HSEsol predicts that the (100) face of O5TiW (Pmn2_1) (film thickness 3.8 Å) has a theoretical smallest direct gap of 4.247 eV.
HSE06@PBE predicts that the (010) face of C3Cd2MgN6 (C2/m) (film thickness 15.5 Å) has a theoretical smallest direct gap of 3.505 eV.
HSE06@PBE predicts that Na2O4SnZn (C2/m) has a theoretical smallest direct gap of 3.538 eV.
PBE+D3(BJ) gives a two-dimensional crystal of Ge3H a theoretical smallest direct gap of 0.506 eV.
r2SCAN+D3(BJ) gives the (11-20) surface of In2Ga3As5 (R3m) (8.2 Å film) a theoretical smallest direct gap of 1.409 eV. In the lab, Ga0.6In0.4As (alloy, F-43m) shows a band gap of 0.9 eV (polycrystal, direct, n-type, extrapolated to 0 K, optical absorption).
HSE06 gives the (11-20) face of Al3AsP2 (P3m1) (film thickness 3.9 Å) a theoretical smallest direct gap of 3.047 eV.
PBEsol predicts that the (001) face of monoclinic zinc tungstate (film thickness 9.8 Å) has a theoretical smallest direct gap of 3.032 eV.
HSE06 gives beta-silicon nitride (P6_3/m) a theoretical smallest direct gap of 6.036 eV. Experimentally, Si3N4 (γ, spinel, Fd-3m) has a band gap of 5.05 eV.
HSE06@PBE predicts that GeSb2SeTe3 (Cm) (remark: doubtful: the step to a band edge, which was taken from another method's bands, may not hold here) has a theoretical smallest direct gap of 0.306 eV.
HSE06 predicts that a two-dimensional crystal of boron arsenide (P6_3/mmc) (layer number N = 1) has a theoretical smallest direct gap of 1.186 eV. In experiments on bulk BAs (zinc blende, F-43m), the smallest direct gap is 4.12 eV (300 K, spectroscopic ellipsometry).
HSE06 predicts that the (11-20) surface of delafossite CuInO2 (R-3m) (8.4 Å film) has a theoretical smallest direct gap of 1.337 eV.
PBE predicts that the (11-20) face of Al2CTe (R3m) (film thickness 7.3 Å) has a theoretical smallest direct gap of 0.914 eV.
optB88-vdW gives the (0001) face of corundum-type rhodium(III) oxide (film thickness 9.2 Å) a theoretical smallest direct gap of 0.444 eV. In the lab, bulk Rh2O3 (III, Pbca) shows a band gap of 1.2 eV.
PBE0@PBE gives β-ruthenium tetraphosphide (P-1) a theoretical smallest direct gap of 2.764 eV. In experiments on it, the band gap is 0.64 eV (h, triclinic, powder, 400 to 550 K, thermal gap, twice the resistivity activation energy, resistivity vs temperature).
r2SCANh predicts that the (010) face of AuCs2CuO2 (C2/m) (film thickness 11.6 Å) has a theoretical smallest direct gap of 1.791 eV.
PBE gives the (11-20) face of Cd2Te3Zn (P3m1) (film thickness 9.1 Å) a theoretical smallest direct gap of 1.454 eV.